Simulation summary

compound, space group, system, theory, remark, result, measured
Ge7Si3, R3m, +2.4% biaxial strain in the (11-20) plane, DFT-r2SCAN, without LO-TO splitting, highest phonon wavenumber at q = 0 (without LO–TO splitting) 446 cm^-1, -
monoclinic YInGaAlSb₄, "Pm, No. 6", -, PET-OMAD-S (machine-learned potential), without LO-TO splitting, highest phonon wavenumber at q = 0 (without LO–TO splitting) 300 cm^-1, -
trigonal Hf₂TaSe₃Te₃, "P3m1, No. 156", (0001) plane strained biaxially by -4.5%, TM, doubtful, DOS near EF (about ±0.2 eV) 0.450 states/eV per atom, -
tetragonal Be₂SnPbSb₄, "I4̄, No. 82", -, PBEsol+D3(BJ), -, DOS near EF (about ±0.4 eV) 0.125 states/eV per atom, -
orthorhombic Ca₃ZnO₄, "Cmmm, No. 65", -, MACE-MPA-0 (machine-learned potential), without LO-TO splitting, highest phonon wavenumber at q = 0 (without LO–TO splitting) 491 cm^-1, -
MgO, P3m1, +3.6% shear strain between [1-100] and [11-20], DFT-PBEsol, without LO-TO splitting, highest phonon wavenumber at q = 0 (without LO–TO splitting) 659 cm^-1, "unstrained MgO (rocksalt, Fm-3m): highest zone-centre phonon = 396 cm⁻¹ (single crystal, 300 K, infrared spectroscopic ellipsometry)"
rhombohedral SrZn₃, "R3̄m, No. 166", -, DFT-PBEsol, -, C13 15.68 GPa; C33 75.39 GPa; C44 12.40 GPa; directionally averaged bare plasma frequency 5.916 eV; in-plane Drude plasma frequency 6.759 eV; c-axis unscreened plasma energy 3.694 eV, -
orthorhombic Ca₂ZnNi₂, "Immm, No. 71", (100) plane strained biaxially by +0.8%, DFT-HSE06, -, lowest zone-center optical phonon frequency (negative if imaginary) 91.72 cm^-1, -